Crystal & Space group & Case & Method & Remark & Result & expt. \\
\hline
Hf$_2$S$_3$Se & Cm & ultrathin sheet, N = 2 layers & r²SCAN+D3(BJ)+SOC & - & cleavage energy E$_{cl}$ 0.34 J/m² & - \\
ZnSnO3 & C2/m & (001) surface, 15.1 Å film & SevenNet-l3i5 (machine-learned potential) & - & γ$_{surf}$ 0.78 J/m² & - \\
2H-WSe$_2$ & P6$_3$/mmc & Br$_{Se}$, +1% equibiaxial strain parallel to (0001), Br doping level 6.25% & r²SCAN+rVV10 & doubtful & net spin magnetic moment per cell 0.125 Bohr magnetons; highest spin magnetic moment among all atomic sites 0.038 Bohr magnetons & - \\
CsAlSO & Imma & - & hybrid DFT (HSE06) & - & calculated electronic band gap 4.14 eV & - \\
GeSSe & P3m1 & ultrathin sheet, N = 2 layers & DFT-LDA & - & cleavage energy E$_{cl}$ 0.23 J/m² & - \\
LiPt$_2$Sn (10$\bar{1}$0) surface & P6$_3$/mmc & 7.8 Å slab & DFT (PBE) & - & average nearest-neighbor distance 2.667 Å; film thickness (nucleus to nucleus) 6.171 Å; minimum atomic pair distance r$_{min}$ 2.589 Å & - \\
Ba$_3$TaTi$_2$O$_9$ & P$\bar{3}$m1 & As$_{O}$ (next to 2 Ti), on 1 of 18 sublattice sites & DFT (r2SCAN) & - & D(E) averaged from about 0.4 eV below to about 0.4 eV above E$_F$ 0.157 states/eV per atom & - \\
CuZnS$_4$ & P2$_1$/c & - & PET-OMat-S (machine-learned potential) & - & bulk elastic modulus 70 GPa & - \\
Hf$_3$Zr$_2$N$_5$ & R$\bar{3}$m & O$_{N}$ (next to 6 Hf), O doping level: 20% & DFT (PBE) & doubtful & c 39.47 Å & - \\
CdSb (001) surface & Pbca & 4.3 Å slab & DFT (PBEsol) & - & E$_{vac}$ − E$_{CBM}$ 3.52 eV & - \\
bromargyrite (AgBr) & - & - & GFN1-xTB (tight binding) & - & cell volume per atom 25.1 Å³/atom & volume 24.04 Å³/atom (diffraction) \\
CrWCN & Pmm2 & - & DFT (r2SCAN) & - & cell parameter a 2.739 Å; length of lattice vector b 2.806 Å; c 4.830 Å & - \\
YSc$_4$N$_5$ & I4/m & - & PET-MAD-S 1.6 (machine-learned potential) & without LO-TO splitting & highest optical phonon frequency at Γ 567 1/cm & - \\
tetragonal BaTiO3 & P4mm & neutral O vacancy (2-fold site), 40-atom cell, from the pure elements & DFT (PBE) & - & E$_{form}$ 5.17 eV & - \\
HfTiO$_4$ & Pmc2$_1$ & Hf$_{i}^{0}$, calculated in a cell of 24 atoms & HSEsol & - & calculated maximum gap around the Fermi energy 3.220 eV; calculated E$_{LUMO}$ − E$_{HOMO}$ 0.790 eV; net spin magnetic moment per cell 0.000 Bohr magnetons; highest spin magnetic moment among all atomic sites 0.725 Bohr magnetons & HfTiO4 (orthorhombic, Pbcn): optical gap 3.42 eV (film, annealed, indirect allowed transition, XPS Hf:Ti 0.38:0.62, optical absorption) \\
MnFe$_2$Ni & Pmmm & - & PET-OMat-S (machine-learned potential) & without LO-TO splitting & highest optical phonon frequency at Γ 268 1/cm & - \\